tetragonal Ti4IrAg in P4/mmm (at 2 GPa) was studied in r2SCAN+SOC, where its density of states within about 0.2 eV of the Fermi energy equals 0.485 states/eV per atom.
Within DFT (LDA), rhombohedral Ca2Co3Pt in R-3m is found to have a density of states within about 0.2 eV of the Fermi energy of 1.175 states/eV per atom, a spin polarization near E_F of -50.93 % and a maximum site-projected spin moment of 0.819 Bohr magnetons.
Within DFT-PBEsol, cubic MnPd2In in Fm-3m (-0.75% biaxial strain in the (001) plane) is found to have a density of states within about 0.2 eV of the Fermi energy of 0.478 states/eV per atom, an average Fermi velocity of 6.925 10⁵ m/s, a spin polarization near E_F of -22.47 %, a maximum site-projected spin moment of 3.956 Bohr magnetons, an E_strain of 0.356 meV/atom and an average in-plane stress (σ_xx + σ_yy)/2 (tensile > 0) of -0.205 GPa. Experimentally, unstrained MnPd2In (Fm-3m) has an ordered moment of 4.3 μB (powder, for Mn, neutron diffraction).
SrAu in R-3m was studied in r2SCAN+SOC, where its density of states within about 0.2 eV of the Fermi energy equals 0.515 states/eV per atom and its average Fermi velocity equals 5.843 10⁵ m/s.
Within DFT-PBEsol, tetragonal RuRh2Pt in I-4m2 (+1.5% uniaxial strain along [001]) is found to have a density of states within about 0.2 eV of the Fermi energy of 1.179 states/eV per atom, an average Fermi velocity of 4.504 10⁵ m/s, an E_strain of 3.216 meV/atom and a σ (uniaxial, tension positive) of 5.073 GPa.
NiAu2Ga in Pmmm was studied in DFT (LDA), where its density of states within about 0.2 eV of the Fermi energy equals 0.606 states/eV per atom and its average Fermi velocity equals 5.013 10⁵ m/s.
Within DFT-PBEsol, RuAu in P-3m1 is found to have a density of states within about 0.2 eV of the Fermi energy of 0.782 states/eV per atom, an average Fermi velocity of 4.695 10⁵ m/s, a Hill shear modulus of 66.80 GPa, an isotropic Young's modulus in the Voigt–Reuss–Hill (VRH) scheme of 182.2 GPa, a C11 of 405.7 GPa and a C12 of 188.4 GPa.
hexagonal ZrO in P-62m (+1.8% shear strain between [0001] and [1-100]) was studied in DFT-r2SCAN, where its density of states within about 0.2 eV of the Fermi energy equals 0.030 states/eV per atom, its E_strain equals 1.803 meV/atom and its shear stress σ_s equals 2.493 GPa.
ω-Nb in P6/mmm (+3% uniaxial strain along [1-100], other dimensions held) was studied in WC, where its density of states within about 0.2 eV of the Fermi energy equals 0.990 states/eV per atom, its average Fermi velocity equals 4.442 10⁵ m/s, its E_strain equals 11.89 meV/atom and its σ (uniaxial, tension positive) equals 7.216 GPa.
tetragonal Hf4GaPb in I422 (on the lattice of Hf4AlPb) was studied in r2SCAN+SOC, where its density of states within about 0.2 eV of the Fermi energy equals 0.559 states/eV per atom.
Within DFT (LDA), monoclinic ordered Sn0.375Si0.125Ge0.5 in Cm (at 1.5 GPa) is found to have a density of states within about 0.2 eV of the Fermi energy of 0.072 states/eV per atom.
hexagonal diamond Sn in P63/mmc (-0.5% biaxial strain in the (0001) plane) was studied in vdW-DF2, where its density of states within about 0.2 eV of the Fermi energy equals 0.114 states/eV per atom, its E_strain equals 0.429 meV/atom and its average in-plane stress (σ_xx + σ_yy)/2 (tensile > 0) equals -0.348 GPa.
Within DFT-r2SCAN, hexagonal Sc3ZnIn3Si2 in P-62m is found to have a density of states within about 0.2 eV of the Fermi energy of 0.527 states/eV per atom.
BaCa3Zn2 in P4mm was studied in OFR2, where its density of states within about 0.2 eV of the Fermi energy equals 0.826 states/eV per atom.
Within DFT-HSE06, orthorhombic V5Ge in Cmmm is found to have a density of states within about 0.2 eV of the Fermi energy of 0.511 states/eV per atom.
orthorhombic MnB4 in Pnnm was studied in DFT-r2SCAN, where its density of states within about 0.2 eV of the Fermi energy equals 0.106 states/eV per atom, its spin polarization near E_F equals -22.36 % and its maximum site-projected spin moment equals 0.692 Bohr magnetons.